DFT results

We ran PET-OMat-S (machine-learned potential) on rhombohedral SnZnTe2 (space group R-3m, rhombohedral) and found that its bulk modulus is 44 GPa.

When orthorhombic MoO3 (space group Pna2_1, orthorhombic) (sheared by +2.25% between the [001] and [010] axes) is calculated with DFT (r2SCAN), the mean electron mass is 0.50 electron masses.

When orthorhombic ordered PdGe0.5Si0.5 (space group Pmm2, orthorhombic) is calculated with PET-OMat-S (machine-learned potential), the energy of formation is -0.35 eV per atom.

When tetragonal Na3AuCl4 (space group I4/mmm, tetragonal) is calculated with DFT (PBE), the density is 3.733 g/cm³, the mean distance to the nearest neighbour is 2.816 Å, the lattice constant a is 5.632 Å, the lattice constant c is 11.44 Å and the mean distance from the Na site to its 6 nearest neighbours is 2.829 Å.

When orthorhombic ordered NiGe0.5Si0.5 (space group Pmm2, orthorhombic) (ε_[100] = +3%, uniaxial) is calculated with MACE-MPA-0 (machine-learned potential), the volume is 12.4 Å³ per atom.

We ran PET-OMat-S (machine-learned potential) on Fe4Co5Pt (space group Cmmm) (remark: without LO-TO splitting) and found that its top optical phonon is 285 cm⁻¹.

We ran PET-OMAD-S (machine-learned potential) on chalcopyrite CuGaS2 and found that its volume is 18.3 Å³ per atom. Experiment gives it a volume of 18.72 Å³/atom (diffraction).

We ran PET-OMat-S (machine-learned potential) on trigonal ordered In0.5Al0.5N (space group P3m1, trigonal) (ε_[1-100] = +2.25%, uniaxial) and found that its energy relative to the unstrained cell is 4.388 meV/atom and its uniaxial stress, positive in tension is 4.715 GPa.

We ran DFT (PBEsol) on orthorhombic ordered AlP0.25Sb0.75 (space group Pmm2, orthorhombic) (ε_biax = +2% in the (001) plane, all other strains zero) and found that its mean electron mass is 0.16 electron masses.

When orthorhombic Ba2SrHfTi2O9 (space group Cmmm, orthorhombic) (ε_biax = +2% in the (001) plane, all other strains zero) is calculated with MACE-MPA-0 (machine-learned potential), the energy relative to the unstrained cell is 12.17 meV/atom and the mean in-plane stress, positive in tension is 6.857 GPa.

When Ga3AlAs2Bi2 (space group Cm) is calculated with DFT (PBEsol), the lowest optical phonon at the zone centre (negative if imaginary) is 31.80 cm⁻¹.

We ran DFT (r2SCAN) on tetragonal La2AuZn (space group P4/mmm, tetragonal) (+1.6% (001) biaxial strain) and found that its density of states within about 0.2 eV of the Fermi level is 0.837 states/eV per atom.

We ran AM05 on trigonal MgHgZnTe3 (space group P3m1, trigonal) (P3m1-type order, 50% pairs of dissimilar atoms) (remark: doubtful: it includes the strain energy of another functional's geometry) and found that its energy of formation is -0.44 eV per atom.

When alpha-Li3N (ε_biax = +1% in the (0001) plane, all other strains zero) is calculated with AM05 (remark: without LO-TO splitting), the top optical phonon is 687 cm⁻¹.

When rhombohedral FePdSi4 (space group R-3m, rhombohedral) (-1.5% (0001) biaxial strain) is calculated with r2SCAN+rVV10, the density of states within about 0.2 eV of the Fermi level is 0.280 states/eV per atom.

We ran MACE-MPA-0 (machine-learned potential) on orthorhombic Na2ZnSiO4 (space group C222_1, orthorhombic) and found that its energy of formation is -2.27 eV per atom.

When YAl2 (space group Fd-3m) is calculated with PBE+U, the density of states within about 0.2 eV of the Fermi level is 0.591 states/eV per atom.

When Ge2Si5C5 (space group P3m1) (at 1 GPa) is calculated with DFT (PBEsol), the volume is 12.2 Å³ per atom.

We ran DFT (PBE) on trigonal CdCu5O6 (space group P3m1, trigonal) (at a pressure of 8 GPa) and found that its theoretical band gap is 0.00 eV.

When CrNi3 (space group I4/mmm) (at 6 GPa) is calculated with PET-OMat-S (machine-learned potential), the volume is 10.6 Å³ per atom.

When monoclinic Hf2Nb2Mo2C5 (space group Cm, monoclinic) is calculated with DFT (r2SCAN), the density of states within about 0.4 eV of the Fermi level is 0.335 states/eV per atom.

We ran PW91 on orthorhombic Ag5CuSn2 (space group Pmm2, orthorhombic) and found that its density of states within about 0.2 eV of the Fermi level is 0.271 states/eV per atom.

We ran DFT (r2SCAN) on CuPt-ordered Ga0.5Al0.5As (space group R3m, rhombohedral) and found that its hole mass (harmonic mean over directions) is 0.180 m_e, its shear modulus (Hill average) is 45.90 GPa, its Young's modulus (Hill average) is 114.2 GPa, its Poisson's ratio (Hill average) is 0.244 and its Vickers hardness (empirical estimate) is 6.930 GPa.

When a sheet of In2GaAlSe6 (+1.5% biaxial strain in its plane) is calculated with hybrid DFT (HSE06), the electron affinity is 4.06 eV.

When TiAsCl (space group P3m1) (+0.5% biaxial strain in the (0001) plane) is calculated with PET-OMAD-S+D3(BJ) (machine-learned potential), the lowest optical phonon at the zone centre (negative if imaginary) is 169.0 cm⁻¹.

When monoclinic K3GdAs2S8 (space group C2/c, monoclinic) is calculated with PBE+U, the net moment is 0.50 μB per atom.

When rhombohedral PbSiAs2 (space group R3m, rhombohedral) is calculated with MACE-MPA-0 (machine-learned potential) (remark: doubtful: it includes the strain energy of another functional's geometry), the energy of formation is 0.13 eV per atom.

We ran MS2 on orthorhombic ordered Hf0.25Zr0.75N (space group Cmmm, orthorhombic) (sheared by +2.25% between the [100] and [001] axes) and found that its density of states within about 0.2 eV of the Fermi level is 0.331 states/eV per atom.

When tetragonal ZrSi2Ge3 (space group I-4m2, tetragonal) is calculated with DFT-LDA, the density of states within about 0.2 eV of the Fermi level is 0.449 states/eV per atom.

When orthorhombic TiO2 (space group Pca2_1, orthorhombic) (in the unit cell of HfO2) is calculated with DFT-LDA, the theoretical band gap is 1.82 eV. When unstrained TiO2 (phase not stated) is measured, the band gap is 3.0 eV (bulk).

We ran DFT (PBE) on trigonal Ti3Ta5C4 (space group P3m1, trigonal) and found that its density of states within about 0.4 eV of the Fermi level is 0.643 states/eV per atom.

We ran DFT (PBEsol) on PbGeSTe (space group Pmm2) and found that its energy of formation is -0.22 eV per atom.